Simulation summary

| Formula | Symmetry | Case | Functional | Remark | Result | observed |
|---|---|---|---|---|---|---|
| ScGaAlN3 | Imm2 | at 7.5 GPa | DFT-PBEsol | - | lowest optical phonon at the zone centre (negative if imaginary) 177.5 cm⁻¹; mean lattice thermal conductivity at 300 K 12.40 W/(m K); mean lattice thermal conductivity at 300 K with a single isotope of each element 12.44 W/(m K) | - |
| Cd1 Mg1 O3 Zn1 | P-3m1, No. 164 | - | r2SCAN+D4 | - | volume 10.6 Å³ per atom | - |
| yttrium orthoaluminate (YAlO$_{3}$) | P3m1, No. 156 | - | GAM | - | bulk modulus 57 GPa | YAlO3 (Pnma): bulk modulus = 192 GPa |
| Nb4 Ni1 | C2/m, No. 12 | - | MACE-MPA-0 (machine-learned potential) | - | volume 16.9 Å³ per atom | - |
| Al6 Co4 Mo1 W1 | I4/mmm, No. 139 | - | PBEsol+SOC | - | magnetic moment 0.01 μB per atom | - |
| Al2 S1 Te2 | Imm2, No. 44 | - | DFT-PBEsol | - | electron effective mass 0.38 electron masses | - |
| BaCa2P2 | P-3m1 | - | PET-MAD-S 1.6+D3(BJ) (machine-learned potential) | - | volume 30.3 Å³ per atom | - |
| AuAlS2 | C2/c | +1.5% biaxial strain in the (001) plane | hybrid DFT (HSE06) | - | computed band gap 1.58 eV | - |
| Ga1 In3 S1 Se3 | R3m, No. 160 | - | DFT (LDA) | - | computed band gap 0.27 eV | - |
| Ag1 Sc1 Te2 | P-3m1, No. 164 | - | RPA@r2SCAN | - | formation energy -0.91 eV per atom | - |
| silicon phosphide (SiP) | C2/m, No. 12 | uniaxial strain ∥ [010]: +1.5% | HSE06+D3(BJ) | without LO-TO splitting | highest zone-center phonon 571 cm⁻¹ | unstrained SiP (Cmc21): highest zone-centre phonon = 554 cm⁻¹ (polarised Raman) |
| Se4 Ti1 Zr1 | P2/m, No. 10 | uniaxial strain ∥ [010]: -1% | HSE06+D3(BJ) | without LO-TO splitting | highest zone-center phonon 313 cm⁻¹ | - |
| ReFeB2 | Amm2 | - | SevenNet-l3i5 (machine-learned potential) | - | formation energy -0.26 eV per atom | - |
| Ge1 Mg2 O4 Zn1 | Pmm2, No. 25 | - | GW (G₀W₀@r2SCAN) | - | computed band gap 2.76 eV | - |
| zinc-blende silicon carbide | - | (110) in-plane biaxial strain of +1% | DFT (r2SCAN) | - | lowest optical phonon at the zone centre (negative if imaginary) 774.1 cm⁻¹ | - |
| Ag1 Ga1 Se4 Zn2 | I-42m, No. 121 | uniaxial strain ∥ [110]: -1.2% | hybrid DFT (HSE06) | - | mean transverse strain 0.380 % | - |
| ScAl2CNO | R-3m | - | DFT (r2SCAN) | - | lattice constant a 3.226 Å; lattice constant c 44.40 Å; density 3.508 g/cm³; mean distance to the nearest neighbour 1.968 Å; shortest distance from O to its first shell of neighbours 1.856 Å; longest distance from O to its first shell of neighbours 1.856 Å | - |
| Ag4 Cs1 K1 Rb2 S4 | C2/m, No. 12 | - | SCAN+rVV10 | - | formation energy -0.80 eV per atom | - |
| Ba2 Ca1 Mg1 Se6 Zn2 | C2/m, No. 12 | - | DFT (r2SCAN) | - | mean electronic relative permittivity 5.526; long-wavelength refractive index (mean over directions) 2.351 | - |
| Al1 As1 B2 P2 | I-4m2, No. 119 | - | PBEsol+D3(BJ)+SOC | doubtful | electron effective mass 0.38 electron masses | - |
| As3 Bi1 Hg2 Sn2 | C2, No. 5 | - | optB86b-vdW | - | density of states within about 0.4 eV of the Fermi level 0.140 states/eV per atom | - |
| Cr4 S3 Se5 | Cm, No. 8 | - | hybrid DFT (HSE06) | doubtful: it includes the strain energy of another functional's geometry | energy of mixing from CrS2 and CrSe2 in the P63/mmc structure 0.215 meV/atom | - |
| CdS | P3121 | - | DFT (r2SCAN) | - | computed smallest direct gap 1.526 eV | CdS (P63mc): band gap = 2.42 eV (bulk) |
| Sc2In2AlN5 | R-3m | at 1.5 GPa | DFT (r2SCAN) | - | lattice constant a 3.175 Å; lattice constant c 38.58 Å; density 6.160 g/cm³; mean distance to the nearest neighbour 2.222 Å; shortest distance from In to its first shell of neighbours 2.289 Å; longest distance from In to its first shell of neighbours 2.293 Å | - |